Calculated properties

Zr4C2NO in Cmmm, no. 65 by SevenNet-0 (machine-learned potential) → Voigt–Reuss–Hill shear modulus 103.3 GPa, VRH Young's modulus 269.2 GPa, ω_max(Γ) of the simulation cell 572.0 cm⁻¹, ΔH_mix relative to Zr4C3O (Cmmm) and Zr4N3O (Cmmm) -23.47 meV atom⁻¹, Poisson's ratio (Voigt–Reuss–Hill average) 0.303, polycrystalline longitudinal sound velocity 7.335 km/s
IrAsTe in P21/c, no. 14 by PET-OMAD-S (machine-learned potential) → Voigt–Reuss–Hill shear modulus 72.13 GPa, VRH Young's modulus 183.5 GPa, Poisson's ratio (Voigt–Reuss–Hill average) 0.272, polycrystalline longitudinal sound velocity 4.652 km/s, polycrystalline transverse sound velocity 2.603 km/s, Debye temperature from elastic constants 315.1 K
Mo3TaTi2 in P4mm, no. 99 by EAM (force field) → Voigt–Reuss–Hill shear modulus 83.46 GPa, VRH Young's modulus 218.2 GPa, C11 284.3 GPa, C12 145.9 GPa, C13 146.5 GPa, C33 254.6 GPa
W7TaAs8 in Cm, no. 8 by SevenNet-l3i5 (machine-learned potential) → Voigt–Reuss–Hill shear modulus 44.01 GPa, VRH Young's modulus 121.3 GPa, ω_max(Γ) of the simulation cell 229.8 cm⁻¹, ΔH_mix relative to WAs (Pnma) and TaAs (Pnma) -4.423 meV atom⁻¹, Poisson's ratio (Voigt–Reuss–Hill average) 0.378, polycrystalline longitudinal sound velocity 4.187 km/s
AlGaBaTe4 in P4/nbm, no. 125 by PET-OMat-S (machine-learned potential) → Voigt–Reuss–Hill shear modulus 11.74 GPa, VRH Young's modulus 29.19 GPa, C11 29.02 GPa, C12 12.25 GPa, C13 10.60 GPa, C33 49.06 GPa
Ga6Cu8Ni in R-3, no. 148 by PET-OMat-S (machine-learned potential) → Voigt–Reuss–Hill shear modulus 24.30 GPa, VRH Young's modulus 67.38 GPa, C11 131.7 GPa, C12 78.69 GPa, C13 68.30 GPa, C33 207.1 GPa
BiSeCl in P21/m by rVV10 → Voigt–Reuss–Hill shear modulus 12.02 GPa, VRH Young's modulus 31.08 GPa, Poisson's ratio (Voigt–Reuss–Hill average) 0.293
GaIn2B7N10 in P1, no. 1 by PET-OMat-S (machine-learned potential) → Voigt–Reuss–Hill shear modulus 169.8 GPa, VRH Young's modulus 416.6 GPa, ω_max(Γ) of the simulation cell 1053 cm⁻¹, ΔH_mix relative to InGa4N5 (Cm) and InB4N5 (Cm) 59.34 meV atom⁻¹, Poisson's ratio (Voigt–Reuss–Hill average) 0.226, polycrystalline longitudinal sound velocity 9.473 km/s
Nb2Cu3O8 in P-1, no. 2 by HSE (remark: not the ground state) → Voigt–Reuss–Hill shear modulus 56.36 GPa, VRH Young's modulus 144.9 GPa, largest local spin magnetic moment μ_spin 0.760 μB, Poisson's ratio (Voigt–Reuss–Hill average) 0.286, polycrystalline longitudinal sound velocity 5.821 km/s, polycrystalline transverse sound velocity 3.189 km/s; vs experiment: ordered moment = 0.89 μB (triclinic, polar helicoidal magnetic phase, powder, for Cu, 1.6 K)
CuK2Rb3P2 in R-3m, no. 166 by r²SCAN → Voigt–Reuss–Hill shear modulus 9.76 GPa, VRH Young's modulus 25.31 GPa, C11 39.21 GPa, C12 14.96 GPa, C13 5.77 GPa, C33 56.09 GPa
Sc6N5 in C2/m, no. 12 by MACE-MPA-0 (machine-learned potential) → Voigt–Reuss–Hill shear modulus 119.0 GPa, VRH Young's modulus 281.8 GPa, Poisson's ratio (Voigt–Reuss–Hill average) 0.184, polycrystalline longitudinal sound velocity 8.715 km/s, polycrystalline transverse sound velocity 5.423 km/s, Debye temperature from elastic constants 763.1 K
Al6Zn2ScHf3 in R3m, no. 160 by PET-OMAD-S (machine-learned potential) → Voigt–Reuss–Hill shear modulus 80.06 GPa, VRH Young's modulus 192.4 GPa, ω_max(Γ) of the simulation cell 465.2 cm⁻¹, ΔH_mix relative to Sc2ZnAl3 (R-3m) and Hf2ZnAl3 (R-3m) 7.844 meV atom⁻¹, Poisson's ratio (Voigt–Reuss–Hill average) 0.201, polycrystalline longitudinal sound velocity 5.448 km/s
PdLa2Ge2 in C2/m, no. 12 by PET-OMAD-S (machine-learned potential) → Voigt–Reuss–Hill shear modulus 34.86 GPa, VRH Young's modulus 90.35 GPa, Poisson's ratio (Voigt–Reuss–Hill average) 0.296, polycrystalline longitudinal sound velocity 4.019 km/s, polycrystalline transverse sound velocity 2.164 km/s, Debye temperature from elastic constants 250.7 K
In2CdSiAs4 in I-42m, no. 121 by GGA-PBEsol → Voigt–Reuss–Hill shear modulus 29.00 GPa, VRH Young's modulus 75.09 GPa, C11 88.96 GPa, C12 46.82 GPa, C13 49.03 GPa, C33 81.50 GPa
Fe2VSc in P4/mmm, no. 123 by PET-OMat-S (machine-learned potential) → Voigt–Reuss–Hill shear modulus 73.55 GPa, VRH Young's modulus 190.4 GPa, C11 303.6 GPa, C12 71.79 GPa, C13 94.94 GPa, C33 257.0 GPa
RuCrNb2N2 in P4mm, no. 99 by MACE-MPA-0 (machine-learned potential) → Voigt–Reuss–Hill shear modulus 86.00 GPa, VRH Young's modulus 230.4 GPa, C11 351.0 GPa, C12 237.7 GPa, C13 152.8 GPa, C33 371.1 GPa
Zn4AgLi3Pd4Ba4 in R3m, no. 160 by PET-OMat-S (machine-learned potential) → Voigt–Reuss–Hill shear modulus 12.94 GPa, VRH Young's modulus 34.63 GPa, C11 67.21 GPa, C12 36.13 GPa, C13 18.91 GPa, C33 47.96 GPa
ScTe2 in Immm, no. 71 by PET-OMAD-S (machine-learned potential) → Voigt–Reuss–Hill shear modulus 28.86 GPa, VRH Young's modulus 73.56 GPa, Poisson's ratio (Voigt–Reuss–Hill average) 0.274, polycrystalline longitudinal sound velocity 3.808 km/s, polycrystalline transverse sound velocity 2.124 km/s, Debye temperature from elastic constants 237.8 K
CrPS4 in C2/m, no. 12 by r2SCAN+rVV10 → Voigt–Reuss–Hill shear modulus 21.07 GPa, VRH Young's modulus 51.90 GPa, largest local spin magnetic moment μ_spin 2.845 μB, Poisson's ratio (Voigt–Reuss–Hill average) 0.231; vs experiment: ordered moment = 2.8 μB (for Cr, give or take 0.1, at 3 K, by neutron diffraction, on a powder)
ZrTiHfS3Se3 in R3, no. 146 by PET-OMat-S+D3(BJ) (machine-learned potential) → Voigt–Reuss–Hill shear modulus 27.81 GPa, VRH Young's modulus 68.04 GPa, C11 121.3 GPa, C12 28.34 GPa, C13 13.88 GPa, C33 50.78 GPa
NbLa6O12 in R-3, no. 148 by MACE-MPA-0 (machine-learned potential) → Voigt–Reuss–Hill shear modulus 41.45 GPa, VRH Young's modulus 110.3 GPa, C11 167.1 GPa, C12 92.16 GPa, C13 71.79 GPa, C33 173.5 GPa
Zr2CoNiSi2 in Pmc21 by PET-OMat-S (machine-learned potential) → Voigt–Reuss–Hill shear modulus 85.82 GPa, VRH Young's modulus 217.4 GPa, ω_max(Γ) of the simulation cell 391.3 cm⁻¹, ΔH_mix relative to ZrCoSi (Pnma) and ZrNiSi (Pnma) 13.35 meV atom⁻¹, Poisson's ratio (Voigt–Reuss–Hill average) 0.267, polycrystalline longitudinal sound velocity 6.394 km/s
Pt8Ta in I4/mmm, no. 139 by PET-OMAD-S (machine-learned potential) → Voigt–Reuss–Hill shear modulus 89.51 GPa, VRH Young's modulus 241.2 GPa, C11 393.6 GPa, C12 174.2 GPa, C13 221.9 GPa, C33 349.4 GPa
Mo2SSe2Te in P-6m2, no. 187 by rVV10 → Voigt–Reuss–Hill shear modulus 30.79 GPa, VRH Young's modulus 76.38 GPa, C11 158.7 GPa, C12 39.93 GPa, C13 13.97 GPa